DFT results

1. BaZn2Si2O7 [Cmcm]: r2SCAN distance from zinc to the furthest atom in its first coordination sphere 1.987 Å
2. MgGa2SiAs4 [Aem2]: PBEsol mean atomic volume 23.1 Å^3/atom
3. GeH3BCl5NSi [P21/m], at 1 GPa: HSE06+D3(BJ) computed direct band gap 6.340 eV, reciprocal of the direction-averaged inverse hole effective mass 2.174 mₑ
4. Bi2Te3 [No. 43], (100) plane strained biaxially by +2%, remaining dimensions unchanged: GFN1-xTB (tight binding) (remark: doubtful: it relaxed to a cell whose proportions differ from the given one's by over 8%) strain energy 6.485 meV/atom, average in-plane normal stress (+ tensile, − compressive) 1.625 GPa
5. Hf2NiSbTi4 [No. 6], (100) biaxial strain, ε = +0.8%: HSE12s mean atomic volume 17.8 Å^3/atom
6. VWTi2C4 [R-3m]: OFR2 mean atomic volume 9.8 Å^3/atom
7. 2H-Te2W [No. 194], +0.75% uniaxial deformation along [11-20]: r2SCAN+rVV10 unit-cell parameter a 3.548 Å, c lattice constant 14.22 Å, crystallographic density D_x 9.361 g/cm³, average nearest-neighbor distance 2.725 Å, min. Te–1NN distance 2.725 Å, distance from tellurium to the furthest atom in its first coordination sphere 2.730 Å [experiment: unstrained Te2W (Pmn21): density = 9.43 g/cm³]
8. ordered In0.625Ga0.375Sb [No. 12]: PBEsol computed bandgap energy 0.00 eV
9. Al5As7GaIn [No. 160], cell parameters taken from InGaAl5P7: HSE06 average nearest-neighbor distance 2.381 Å, average As-site bond length (4 nearest neighbors) 2.398 Å
10. Be2Cd3Se3Te2 [No. 160], 4 GPa: PBEsol mean atomic volume 19.9 Å^3/atom
11. AgF2LiSr2Te2 [No. 115]: PBEsol Debye temperature (elastic) 249.5 K
12. Se2Si [No. 14], -3% uniaxial deformation along [010]: MACE-MPA-0 (machine-learned potential) mean atomic volume 28.7 Å^3/atom [experiment: unstrained Se2Si (Ibam): volume = 28.28 Å³/atom (diffraction)]
13. Cu2AlInO4 [R-3m]: SevenNet-l3i5 (machine-learned potential) elastic stiffness coefficient c44 27.38 GPa, VRH Poisson's ratio 0.355, isotropic aggregate V_P 6.062 km/s, S-wave velocity of the polycrystalline material 2.871 km/s, Debye temperature (elastic) 418.1 K
14. InGaSSe [R3m], +1.6% biaxial strain in the (0001) plane: LDA computed direct band gap 0.170 eV
15. CdLa2MnO6 [No. 148]: r2SCAN+rVV10 Debye temperature (elastic) 355.8 K
16. AlMgPt2 [No. 123]: r2SCAN Debye temperature (elastic) 323.0 K
17. Hg4MgSeTe4 [No. 44]: PBEsol G_Hill 13.78 GPa, polycrystalline Young's modulus (Hill) 37.26 GPa, VRH Poisson's ratio 0.352, isotropic aggregate V_P 2.901 km/s, S-wave velocity of the polycrystalline material 1.387 km/s, Debye temperature (elastic) 145.1 K
18. Cl6HgMnNa2 [No. 146], ↑↓↑↓ spin stacking of (10-11) planes: r2SCAN crystallographic density D_x 3.575 g/cm³, average nearest-neighbor distance 2.584 Å
19. Si2CO6 [C2], +1.5% biaxial strain in the (001) plane, other dimensions held: PET-OMat-S (machine-learned potential) strain energy 2.860 meV/atom, average in-plane normal stress (+ tensile, − compressive) 2.753 GPa
20. Hg3Zn5S5Se3 [P3m1], -0.5% biaxial strain in the (0001) plane: SOGGA mean atomic volume 22.2 Å^3/atom
21. Zr2HfWN4 [C2/m]: r2SCAN average Hf-site bond length (6 nearest neighbors) 2.195 Å
22. BrCN [No. 44]: rVV10 m_e* 0.69 mₑ
23. AgCu3Pd2 [No. 139], I4/mmm site ordering, fraction of unlike pairs = 67%: EAM (force field) highest phonon frequency at q = 0 for the cell used in the calculation 219.0 cm⁻¹
24. CoCu [No. 166], 2 GPa: MACE-MPA-0 (machine-learned potential) mean atomic volume 11.3 Å^3/atom